Calculations on the (010) surface of CdZn2O3 (Imm2) (20.4 Å film) with PBE yield a surface energy γ of 0.82 J m-2.
Calculations on the (11-20) surface of AgAl (P-6m2) (5.9 Å film) with PBE yield a surface energy γ of 0.82 J m-2.
With PBE, we obtain for the (11-20) surface of MgBeO2 (P3m1) (4.5 Å film) a conduction band minimum below the vacuum level of 2.13 eV.
With r²SCAN+D4, we obtain for BiCsO3 (Pm-3m) a volume of 16.2 Å³ per atom.
Calculations on HfZrGeTiO8 (I-4) with MACE-MPA-0+D3(BJ) (machine-learned potential) yield a volume of 10.7 Å³ per atom.
With PBE, we obtain for Zn6SeSTe4 (C222) a bulk modulus B0 of 48 GPa.
Calculations on BiSbSe3 (R3m) with LDA (remark: doubtful: the gap is so narrow that the bands may be crossed or inverted) yield a computed smallest valence-to-conduction band gap at the same k-point of 0.068 eV.
With SevenNet-l3i5 (machine-learned potential), we obtain for a (100)-oriented Ni2KSe2 surface (I4/mmm) (thickness t = 5.8 Å) a surface energy γ of 0.35 J m-2.
With PET-OMat-S (machine-learned potential), we obtain for a (11-20)-oriented PtSeTe surface (P3m1) (thickness t = 5.9 Å) a surface energy γ of 0.66 J m-2.
With CHGNet 0.3.0 (machine-learned potential), we obtain for YSn3 (Pm-3m) a volume of 26.2 Å³ per atom.
With PET-OMat-S (machine-learned potential), we obtain for Ni2Co3 (C2/m) a polycrystalline shear modulus in the Voigt-Reuss-Hill approximation of 95.74 GPa, a Young's modulus (Voigt–Reuss–Hill average) of 242.7 GPa, a Hill-averaged Poisson ratio of 0.267, an aggregate compressional wave velocity VP of 5.772 km/s, an isotropic aggregate VS of 3.252 km/s and a Debye temperature ΘD from the average sound velocity of 487.4 K.
Calculations on Bi7Si (Pm-3m) with r²SCAN yield a computed band gap of 0.00 eV.
With AM05, we obtain for a (001)-oriented Al2CuPt surface (P21) (thickness t = 9.6 Å) a density of states N(E) averaged over approximately EF ± 0.2 eV of 0.311 states/eV per atom.
With PBEsol, we obtain for a (010)-oriented Sn2CuAu surface (Imm2) (thickness t = 5.2 Å) a density of states N(E) averaged over approximately EF ± 0.2 eV of 0.622 states/eV per atom.
With PBE, we obtain for the (11-20) surface of SnSiC2 (P3m1) (5.0 Å film) an average nearest-neighbor distance ⟨dNN⟩ of 1.919 Å, a slab thickness between the outermost nuclei of 3.884 Å and a shortest interatomic contact of 1.683 Å.
With PBE, we obtain for Ga3Al2As2P3 (Cm) (remark: doubtful: the cell isn't fully relaxed) a volume of 22.1 Å³ per atom.
Calculations on GeCSi6 (R3) with PBE+D2 yield a density of states N(E) averaged over approximately EF ± 0.4 eV of 0.150 states/eV per atom.
With PBEsol, we obtain for InAg3 (Cmmm) (at a (110) biaxial strain of +0.5%) a density of states N(E) averaged over approximately EF ± 0.4 eV of 0.292 states/eV per atom.
Calculations on an atomically thin sheet of In2SeS (P63mc) (1-layer) with HSE06@PBE (remark: doubtful) yield an E_vac − E_VBM of 6.72 eV.
With LDA, we obtain for a (11-20)-oriented AlGa4N3P2 surface (R3m) (thickness t = 5.1 Å) (remark: doubtful: it includes the strain energy of another functional's geometry) a surface energy γ of 1.05 J m-2.
Calculations on a neutral V_K center in potassium hexafluoroplatinate(IV) (P-3) (27-site supercell) with r²SCAN yield a net magnetic moment of the simulation cell (spin only) of 1 μ_B and a maximum local spin moment of 0.175 μ_B.
As measured, WSSe (R3m) has an optical gap of 1.84 eV (film, 1 layer, photoluminescence band centre). Calculations on an atomically thin sheet of WSSe (R3m) (1-layer) with LDA yield a computed band gap of 1.84 eV.
With r²SCAN+rVV10, we obtain for a (001)-oriented TiGe2O6 surface (C2) (thickness t = 17.6 Å) an E_vac − E_VBM of 8.53 eV.
With PBE+D3, we obtain for a neutral V_As center in BeK4PAs (R3m) (28-site supercell) (remark: doubtful: a missing or small moment may come from starting with too little spin, or none) a net magnetic moment of the simulation cell (spin only) of 0.000 μ_B and a maximum local spin moment of 0.000 μ_B.